r²SCAN predicts that ordered In0.8Ga0.2P0.8Sb0.2 (Imm2) (under 4.5 GPa pressure) has a calculated lowest direct band-gap energy E_dir of 0.738 eV.

r²SCAN gives YZn3InO6 (R3m) a formation energy per atom of -2.00 eV/atom.

PET-MAD-S 1.6 (machine-learned potential) predicts that Mg2Si (Fm-3m) (under 6 GPa pressure) (remark: without LO-TO splitting) has a highest Γ-point phonon frequency of 332 1/cm. When Mg2Si (Fm-3m) at ambient pressure is measured, the highest zone-centre phonon is 266.9 cm⁻¹ (300 K, infrared-active TO mode).

Stillinger-Weber (force field) predicts that ordered Cd0.25Hg0.5Zn0.25S (Cm) has a compression modulus of 67 GPa.